Calculated properties

CaPdZn6 [No. 123] | HSE06 | elastic modulus C33 73.17 GPa | elastic modulus C44 6.49 GPa | Poisson's ratio (Hill) 0.445 | longitudinal sound velocity vl (polycrystalline) 3.407 km s⁻¹ | polycrystalline shear wave velocity 1.075 km s⁻¹ | Debye characteristic temperature from elastic data 136.9 K
chalcopyrite MgSiAs2, -1.5% equibiaxial strain in (001) | HSE06 | lattice constant a 5.831 Å | cell parameter along the c axis 10.91 Å | density 3.621 g/cm^3 | average nearest-neighbor distance ⟨dNN⟩ 2.416 Å | d_min(Mg–first shell) 2.601 Å | distance from Mg to its farthest first-shell neighbor 2.601 Å [experimental value: unstrained MgSiAs2 (I-42d): a = 5.908, c = 10.6 Å]
CaZn2P [No. 8] | r2SCAN (remark: doubtful) | D(E) averaged from about 0.2 eV below to about 0.2 eV above EF 0.291 states/eV per atom | average band velocity magnitude at EF 5.892 10⁵ m/s | shear modulus (VRH average) 14.88 GPa | polycrystalline Young's modulus (Hill) 41.37 GPa | intraband plasma frequency ωp (isotropic average) 3.890 eV | orientation-averaged ρλ product 22.49 10⁻¹⁶ Ω m²
Ga4PAs2Sb [Pmm2] | HSE06 (remark: doubtful) | electron effective mass m* 0.07 m₀
Na2CaHfTe4 [No. 10] | PET-OMAD-S (machine-learned potential) | B0 29 GPa
BaScMg [Imma] | AM05 | D(E) averaged from about 0.2 eV below to about 0.2 eV above EF 1.677 states/eV per atom
Nb5Ag [No. 65], at the lattice parameters of Nb5Cu | r2SCAN | lowest q = 0 optical phonon frequency ν_opt (minus sign if imaginary) 109.7 cm⁻¹
LaPtGe3 [No. 107] | r2SCAN | lattice constant a 4.538 Å | cell parameter along the c axis 9.858 Å | density 9.027 g/cm^3 | average nearest-neighbor distance ⟨dNN⟩ 2.641 Å | d_min(Ge–first shell) 2.466 Å | distance from Ge to its farthest first-shell neighbor 2.672 Å